orthorhombic perovskite strontium zirconate in No. 62 by HISS → calculated largest gap near EF 6.206 eV, calculated energy of the lowest unoccupied state relative to the highest occupied state 6.206 eV
Zn5In2Te6Se2 in No. 8 by r2SCAN → electron band mass 0.14 m₀
RuPtNi2Si8 in No. 2, cobalt atom occupying a nickel lattice site, 1 in 6 by r2SCAN → average DOS within approximately ±0.4 eV of the Fermi level 0.224 states/eV per atom
Mg2CdZnSe4 (11-20) surface in No. 156, 8.3 Å film by PET-OMAD-S (machine-learned potential) → E_surf 0.36 J m-2
Nb2Mn3Pt in No. 166, zinc atom occupying a platinum lattice site, 1 in 4 by LDA (remark: doubtful: it includes the strain energy of another functional's geometry) → substitution energy E_sub 0.91 eV
Te2Se in R3m by r2SCAN+D3(BJ) → calculated band gap 0.61 eV
SbTe in No. 164, sulfur atom occupying a tellurium lattice site (site 2 of 3), 1 in 24 by rev-vdW-DF2 (remark: doubtful) → substitution energy E_sub -0.19 eV
W2SSeTe2 in No. 156, neutral sulfur on the selenium site, 24-atom cell, from the pure elements by r2SCAN+rVV10 → energy of formation -0.44 eV
SrSnO3 in R-3c, Ag substituting for Sr, 25% Ag by PBEsol+D3(BJ) → net spin magnetic moment per cell 0.998 μ_B
Pt2PdCu3 in No. 123 by PBEsol → C33 224.5 GPa, C44 101.9 GPa, isotropic Poisson ratio (VRH) 0.363, longitudinal sound velocity vl (polycrystalline) 4.535 km s⁻¹, S-wave velocity of the polycrystalline material 2.106 km s⁻¹, Debye temperature (elastic) 298.8 K
AuGaSe2 in P42/m by PBEsol → hole effective mass (harmonic mean over directions) 0.620 m₀, modulus of rigidity (Hill average) 5.55 GPa, VRH Young's modulus 13.88 GPa, C11 12.46 GPa, C12 1.76 GPa
Mg2ZnSn5O8 in No. 25 by rVV10 (remark: doubtful) → electron band mass 0.57 m₀
rock-salt indium phosphide in No. 225, tellurium atom occupying an indium lattice site, 1 in 27 by PET-OMAD-S (machine-learned potential) → substitution energy E_sub 0.40 eV
NaLiFe2P2 in No. 99 by HSE06 (remark: doubtful: the cells may be in different spin or electronic states, so their differences needn't come from the stated change) → average DOS within approximately ±0.4 eV of the Fermi level 0.295 states/eV per atom
CuInHf2O6 in No. 146, neutral hafnium interstitial, 70-atom cell by HSE06+D3(BJ) → calculated largest gap near EF 2.097 eV, calculated energy of the lowest unoccupied state relative to the highest occupied state 2.097 eV
tellurium dioxide (010) surface in No. 43, 13.2 Å film by HSEsol+SOC → calculated band gap 4.40 eV; vs observed: bulk TeO2 (P43212): band gap = 3.69 eV (powder, 295 K, diffuse reflectance)
HgSb2S2Cl2 in No. 12 by PET-OMat-S (machine-learned potential) (remark: doubtful: it relaxed to a cell whose proportions differ from the given one's by over 8%) → formation energy per atom -0.53 eV/atom
Pd6Zn2B (111) surface in No. 225, 18.3 Å film by PBEsol → work function φ 4.92 eV
Mg6S5Se (010) surface in No. 12, 5.5 Å film by PBEsol → calculated band gap 0.61 eV
NbW4 in C2/m, (110) surface, 4.2 Å film by r2SCAN → average distance from each atom to its closest neighbor 2.499 Å, film thickness (nucleus to nucleus) 2.974 Å, shortest interatomic distance 2.440 Å
Ti2Al3 in I4/mmm, (100) surface, 7.0 Å film by PBEsol → average DOS within approximately ±0.2 eV of the Fermi level 0.723 states/eV per atom
Sc3Pd2Cu in No. 164 by r2SCAN+SOC → average DOS within approximately ±0.4 eV of the Fermi level 0.659 states/eV per atom
α-NbO2 in I41/a, neutral Nb vacancy (site 1 of 2), 48-atom cell, Nb-rich by PET-MAD-S 1.6 (machine-learned potential) → energy of formation 2.84 eV
LaIrPdGa2 in P4/nmm by r2SCAN → average DOS within approximately ±0.2 eV of the Fermi level 0.787 states/eV per atom
Ga5P3As2 (010) surface in No. 8, 5.9 Å film by PBEsol → ionization energy 5.23 eV
CdZn5SeTe5 in No. 8, neutral cadmium on the zinc site (site 3 of 5), 36-atom cell, from the pure elements by r2SCAN (remark: doubtful: it includes the strain energy of another functional's geometry) → energy of formation 0.28 eV
Y2Zn2Al in No. 127 by HSE12 → calculated band gap 0.00 eV
MgAg2SnS4 in No. 111, cadmium atom occupying a silver lattice site, 1 in 8 by PBEsol → substitution energy E_sub -0.39 eV
InGaAl4Sb4As2 in No. 8 by PET-OMAD-S (machine-learned potential) → V/N 27.7 A^3/atom
Mn3Fe2Co2 in No. 160 by HSE12 → average DOS within approximately ±0.2 eV of the Fermi level 0.661 states/eV per atom
La8As3PS4 in No. 166, selenium atom occupying a sulfur lattice site (site 2 of 2), 1 in 8 by r2SCAN → average DOS within approximately ±0.4 eV of the Fermi level 0.386 states/eV per atom
holmium orthovanadate (100) surface in No. 141, 7.1 Å film by PBEsol → maximum local spin moment 3.852 μ_B